{"compound": "orthorhombic KNbS₃", "space_group": "Amm2", "method": "r2SCAN", "remark": "doubtful: it relaxed to a cell whose proportions differ from the given one's by over 8%", "volume per atom [Å³/atom]": 25.2}
{"compound": "monoclinic MgHg₂Cl₆", "space_group": "C2/m", "method": "rVV10", "bulk elastic modulus [GPa]": 24}
{"compound": "cubic Sc₂Hf₂O₇", "space_group": "Fd3̄m", "method": "PBEsol", "GH [GPa]": 87.81, "Young's modulus (Voigt–Reuss–Hill average) [GPa]": 226.2, "C11 [GPa]": 343.1, "C12 [GPa]": 95.48, "C44 [GPa]": 69.58, "ν_VRH": 0.288}
{"compound": "Sc3Se2S", "space_group": "Immm", "system": "-1% uniaxial strain along [001]", "method": "SevenNet-0 (machine-learned potential)", "lowest zone-centre optic mode frequency (negative when imaginary) [cm^-1]": 76.94}
{"compound": "trigonal ScInGaN₃", "space_group": "P3m1", "system": "-0.75% uniaxial deformation along [0001]", "method": "r2SCAN", "unit-cell parameter a [angstrom]": 3.182, "unit cell dimension c [angstrom]": 7.621, "volumetric mass density [g/cm3]": 6.747, "mean nearest-neighbor separation [angstrom]": 2.212, "shortest In–neighbor distance in the first coordination shell [angstrom]": 2.290, "longest In bond length in the first coordination shell [angstrom]": 2.308}
{"compound": "monoclinic BaIn₂Te₃Se", "space_group": "C2", "method": "HSE06", "computed VBM–CBM gap [eV]": 1.95}
{"compound": "orthorhombic Zr₂AuAg", "space_group": "Pmmm", "method": "HISS+SOC", "remark": "doubtful: it relaxed to a cell whose proportions differ from the given one's by over 8%", "computed VBM–CBM gap [eV]": 0.00}
{"compound": "monoclinic In₂Al₂N₃P", "space_group": "Cm", "system": "+1.5% uniaxial deformation along [001]", "method": "BEEF-vdW", "lowest zone-centre optic mode frequency (negative when imaginary) [cm^-1]": 88.53}
{"compound": "trigonal Ag₂InGaO₄", "space_group": "P3̄m1", "method": "PBEsol", "ΔHf [eV/atom]": -1.16}
{"compound": "trigonal ordered Zr₀.₅Ti₀.₅S₂", "space_group": "P3̄m1", "system": "biaxially strained by -0.75% in the (0001) plane", "method": "r2SCAN+rVV10", "E_strained − E_unstrained [meV atom⁻¹]": 1.429, "avg. in-plane stress (+ = tension) [GPa]": -1.369}
{"compound": "SrPtZn2", "space_group": "R3m", "method": "TM", "N(E) within ~0.2 eV of EF [states/eV per atom]": 0.500, "⟨vF⟩ [10⁵ m/s]": 5.965}
{"compound": "tetragonal CdLaZnIn₂", "space_group": "I4mm", "method": "SevenNet-0 (machine-learned potential)", "ΔHf [eV/atom]": -0.36}
{"compound": "rhombohedral Na₂CaGeCl₆", "space_group": "R3", "system": "biaxially strained by -2.25% in the (0001) plane", "method": "HSE06", "computed VBM–CBM gap [eV]": 5.04}
{"compound": "famatinite (Cu₃SbS₄)", "system": "ε = +2% along [100], all other strain components zero", "method": "rev-vdW-DF2", "N(E) within ~0.2 eV of EF [states/eV per atom]": 0.221}
{"compound": "monoclinic In₂Ti₂O₇", "space_group": "C2/m", "method": "HSE06+BSE", "ground-state direct-exciton binding energy [eV]": 0.608, "lowest dipole-allowed exciton energy [eV]": 4.273, "refractive index at 589 nm including excitonic effects": 2.162}
{"compound": "cubic barium disilicide", "space_group": "P4₃32", "system": "biaxially strained by +1.2% in the (001) plane", "method": "SOGGA", "E_strained − E_unstrained [meV atom⁻¹]": 1.944, "avg. in-plane stress (+ = tension) [GPa]": 1.105}
{"compound": "Cu2ZnSnS3Se", "space_group": "P1", "method": "PBEsol", "remark": "without LO-TO splitting", "highest optical phonon frequency at Γ [cm^-1]": 328}
{"compound": "tetragonal HfTiPdCu", "space_group": "P4mm", "method": "PET-OMat-S (machine-learned potential)", "C44 [GPa]": 81.25, "ν_VRH": 0.301, "polycrystalline longitudinal sound velocity [km/s]": 4.615, "polycrystalline shear wave velocity [km/s]": 2.463, "Debye temperature ΘD from the average sound velocity [K]": 322.9}
{"compound": "In4Sn2TeS", "space_group": "I-4", "method": "PBEsol", "bulk elastic modulus [GPa]": 39}
{"compound": "orthorhombic NbWMo₄", "space_group": "Cmmm", "method": "HSE06", "ΔHf [eV/atom]": -0.08}
{"compound": "Ti5Sn", "space_group": "Cmmm", "method": "r2SCAN", "lowest zone-centre optic mode frequency (negative when imaginary) [cm^-1]": 138.8}
{"compound": "Ge3S2SeTe3", "space_group": "R3", "method": "optB86b-vdW", "N(E) within ~0.2 eV of EF [states/eV per atom]": 0.485}
{"compound": "tetragonal Pt₅InP", "space_group": "P4/mmm", "method": "LDA", "remark": "doubtful: it includes the strain energy of another functional's geometry", "ΔHf [eV/atom]": -0.46}
{"compound": "V2WNb2", "space_group": "R-3m", "method": "vdW-DF-cx", "N(E) within ~0.2 eV of EF [states/eV per atom]": 1.286}
{"compound": "tetragonal ScRhPt₂", "space_group": "P4/mmm", "system": "+2% uniaxial deformation along [100]", "method": "r2SCAN", "N(E) within ~0.2 eV of EF [states/eV per atom]": 0.816, "⟨vF⟩ [10⁵ m/s]": 4.374, "E_strained − E_unstrained [meV atom⁻¹]": 4.039, "σ (uniaxial, tension positive) [GPa]": 4.239}
{"compound": "CsRbAl2S4", "space_group": "C2", "system": "-3% uniaxial strain along [010], other dimensions held", "method": "HSE06", "computed VBM–CBM gap [eV]": 4.54}
{"compound": "rhombohedral ScCuS₂", "space_group": "R3m", "method": "HSE06", "computed direct band gap [eV]": 2.664, "observed": "ScCuS2 (P3m1): smallest direct gap = 2.3 eV (optical absorption)"}
{"compound": "Cd2HgZn2Te5", "space_group": "R3m", "method": "Stillinger-Weber (force field)", "remark": "without LO-TO splitting", "highest optical phonon frequency at Γ [cm^-1]": 264}
{"compound": "tetragonal Ce₄Mn₄SiGe₃", "space_group": "I4mm", "system": "external pressure of 5 GPa", "method": "MACE-MPA-0 (machine-learned potential)", "remark": "without LO-TO splitting", "highest optical phonon frequency at Γ [cm^-1]": 331}
{"compound": "Ta2PtAg3", "space_group": "R-3m", "method": "PET-MAD-S 1.6 (machine-learned potential)", "C44 [GPa]": 61.24, "ν_VRH": 0.341, "polycrystalline longitudinal sound velocity [km/s]": 4.369, "polycrystalline shear wave velocity [km/s]": 2.146, "Debye temperature ΘD from the average sound velocity [K]": 278.4}
{"compound": "monoclinic La₆As₂SbBi₃", "space_group": "C2/m", "system": "external pressure of 3 GPa", "method": "PBEsol", "lowest zone-centre optic mode frequency (negative when imaginary) [cm^-1]": 44.24}
{"compound": "orthorhombic ScNi₄In", "space_group": "Cmmm", "method": "vdW-DF3-opt1", "N(E) within ~0.4 eV of EF [states/eV per atom]": 0.821}